DFT results

formula & space group & system & theory & remark & result & experimental value \\
\hline
ordered Sn0.25Ge0.75 & #160 & +1% equibiaxial strain in (0001) & GFN1-xTB (tight binding) & - & energy relative to the unstrained cell 1.904 meV/atom; mean in-plane stress, positive in tension 1.142 GPa & - \\
RuIrGeSi & #99 & -1% equibiaxial strain in (001) & PBEsol & - & density of states within about 0.2 eV of the Fermi level 0.410 states/eV per atom; mean Fermi velocity 5.694 10⁵ m/s; energy relative to the unstrained cell 2.532 meV/atom; mean in-plane stress, positive in tension -3.586 GPa & - \\
Nb2SiC & P4/mmm & -1% biaxial strain in the (001) plane & MACE-MPA-0 (machine-learned potential) & - & volume 13.7 Å³ per atom & - \\
TlPbI3 & #221 & - & revPBE & - & lowest optical phonon at the zone centre (negative if imaginary) -35.06 cm⁻¹ & - \\
ZnS & #156 & - & revPBE & - & formation energy -0.73 eV per atom & ZnS (F-43m): formation enthalpy -206 kJ/mol (298 K, thermochemical tables) \\
Cr5Te8 & C2/m & +2% biaxial strain in the (001) plane & LDA & - & spin polarisation near the Fermi level 18.06 %; largest spin moment on one atom 2.644 μB; energy relative to the unstrained cell 5.903 meV/atom; mean in-plane stress, positive in tension 2.056 GPa & - \\
ordered Hf0.5Zr0.5 & #164 & - & PBEsol & - & density 10.15 g/cm³; mean distance to the nearest neighbour 3.105 Å; lattice constant a 3.174 Å; lattice constant c 10.11 Å; mean distance from the Hf site to its 12 nearest neighbours 3.139 Å & - \\
SiAs2O7 & P63/m & on the lattice of SiP2O7 & revTPSS & - & calculated smallest direct gap 3.863 eV & - \\
BiTeCl & - & 2D sheet, uniaxially strained by -1.6% along a shortest lattice vector & PBE+D3 & - & energy relative to the unstrained cell 1.231 meV/atom; uniaxial stress, positive in tension -0.487 N/m & - \\
Na2H4NiSe2O10 & #2 & +2% equibiaxial strain in (100) & PBE & - & volume 11.5 Å³ per atom & - \\
ordered Cd0.5Hg0.5S & #115 & (001) biaxial strain, ε_∥ = -2.25%, ε_⊥ = 0 & PBEsol & without LO-TO splitting & highest zone-center phonon 300 cm⁻¹ & - \\
MoSe2 & - & sheet, +1% uniaxial strain in its plane, at right angles to a shortest lattice vector & PBE & - & electron affinity 3.95 eV & - \\
Hg6Se3TeS2 & #3 & - & r2SCAN & - & mean distance from the Hg site to its 4 nearest neighbours 2.820 Å & - \\
MgZn2O3 & P3m1 & +0.75% biaxial strain in the (0001) plane & HSE06@PBE & - & calculated smallest direct gap 2.922 eV & MgZn2O3 (alloy, P63mc): band gap 3.99 eV (film, optical transmission) \\
ordered Ta0.75Nb0.25Ru & #139 & uniaxial [001] strain of +1.2% & MACE-MPA-0 (machine-learned potential) & - & energy relative to the unstrained cell 2.258 meV/atom; uniaxial stress, positive in tension 3.761 GPa & - \\
B2 RuAl & #221 & (001) biaxial strain, ε_∥ = +2.4%, ε_⊥ = 0 & revTPSS & - & lowest optical phonon at the zone centre (negative if imaginary) 295.4 cm⁻¹ & - \\